Calculated properties

Q: What does r2SCAN give for Au2InAlTe4 (I-4)?
A: The average volume per atom is 32 Å^3/atom.

Q: What does r2SCAN give for WRu3Al2 (P4/mmm) (+2% biaxial strain parallel to (100))?
A: The average volume per atom is 14 Å^3/atom.

Task: estimate the r2SCAN result for WC-type RuB (+3.6% biaxial strain parallel to (11-20)).
Answer: average volume per atom 11 Å^3/atom

Task: estimate the vdW-DF3-opt1 result for HfIrCu (Cmcm) (+0.8% biaxial strain in the (010) plane).
Answer: average volume per atom 16 Å^3/atom

When SnTe (Fm-3m) is measured, the volume is 31.45 Å³/atom (diffraction).
Task: estimate the PBEsol result for SnTe (P63/mmc).
Answer: average volume per atom 32 Å^3/atom

Q: What does PET-MAD-S 1.6+D3(BJ) (machine-learned potential) give for CdSiBr6 (R-3)?
A: The average volume per atom is 26 Å^3/atom.

Q: What does r2SCAN give for MoRhNi (P6_3/mmc) (remark: doubtful)?
A: The average volume per atom is 13 Å^3/atom.

Q: What does PET-OMat-S (machine-learned potential) give for SnSi2 (I-4m2) (-1% biaxial strain in the (001) plane)?
A: The average volume per atom is 25 Å^3/atom.

Q: What does HSEsol give for LaMgAuAg (R3m)?
A: The average volume per atom is 23 Å^3/atom.

Q: What does mBEEF give for RbSrMg4 (F-43m)?
A: The average volume per atom is 34 Å^3/atom.

As measured, CuI (F-43m) at ambient pressure has a volume of 27.74 Å³/atom (diffraction).
Task: estimate the PET-OMAD-S (machine-learned potential) result for γ-CuI (F-43m) (at 0.5 GPa).
Answer: average volume per atom 26 Å^3/atom

Task: estimate the PBEsol result for Nb3ZnPt4 (I4/mmm).
Answer: average volume per atom 16 Å^3/atom

Task: estimate the r2SCAN+SOC result for NbWMoSi6 (Fmm2).
Answer: average volume per atom 14 Å^3/atom

Task: estimate the SOGGA11 result for TaPt2Ni (I4/mmm).
Answer: average volume per atom 15 Å^3/atom

Task: estimate the PET-OMAD-S (machine-learned potential) result for MoSi2-type Au2Al.
Answer: average volume per atom 16 Å^3/atom

Q: What does AM05 give for LaIr2Zn2B (P4/mmm)?
A: The average volume per atom is 16 Å^3/atom.

Q: What does SevenNet-0 (machine-learned potential) give for Ag2In2SeSTe2 (P1)?
A: The average volume per atom is 31 Å^3/atom.

Q: What does PET-MAD-S 1.6+D3(BJ) (machine-learned potential) give for Cs3SbS3 (R3m)?
A: The average volume per atom is 36 Å^3/atom.

In the lab, Ti3Ag (P4/mmm) shows a volume of 17.31 Å³/atom (diffraction).
Q: What does rMS-RPBEl give for Ti3Ag (P4/mmm)?
A: The average volume per atom is 17 Å^3/atom.

Q: What does MACE-MPA-0 (machine-learned potential) give for CaAl2C2 (P-3m1) (-2.4% biaxial strain parallel to (0001))?
A: The average volume per atom is 13 Å^3/atom.

Q: What does r2SCAN give for KYIn2I3Cl3 (P1)?
A: The average volume per atom is 39 Å^3/atom.

Task: estimate the PBEsol result for SnZn3Se4 (R3m).
Answer: average volume per atom 25 Å^3/atom

Task: estimate the PBEsol result for Cr2Ta2C3 (C2/m) (+3% biaxial strain parallel to (010)).
Answer: average volume per atom 11 Å^3/atom

Q: What does r2SCAN give for LaMgNi2Ga2 (P-3m1) (at 3 GPa)?
A: The average volume per atom is 17 Å^3/atom.

Task: estimate the r2SCAN result for Pb5STe4 (R3m).
Answer: average volume per atom 43 Å^3/atom

Q: What does HISS give for Al5As4Sb (R3m)?
A: The average volume per atom is 24 Å^3/atom.

Experiment gives unstrained ZrN (Fm-3m) a volume of 11.99 Å³/atom (diffraction).
Task: estimate the r2SCAN+D3(BJ) result for rock-salt ZrN (Fm-3m) (-1.5% biaxial strain in the (111) plane).
Answer: average volume per atom 12 Å^3/atom

Task: estimate the r2SCAN result for InAl4P3As2 (R3m).
Answer: average volume per atom 22 Å^3/atom

Q: What does vdW-DF3-opt2 give for Ga2Al2AsSb3 (P3m1)?
A: The average volume per atom is 28 Å^3/atom.

Task: estimate the LDA+U result for LiFeF6 (R-3) (remark: doubtful: it relaxed to a cell whose proportions differ from the given one's by over 8%).
Answer: average volume per atom 10 Å^3/atom

Q: What does r2SCAN+D3(BJ) give for AgBS2 (C2/c) (-2% biaxial strain parallel to (001)) (remark: doubtful: it relaxed to a cell whose proportions differ from the given one's by over 8%)?
A: The average volume per atom is 18 Å^3/atom.

Q: What does HISS give for Pb4SnS4Se (R-3m) (+2% biaxial strain in the (0001) plane)?
A: The average volume per atom is 27 Å^3/atom.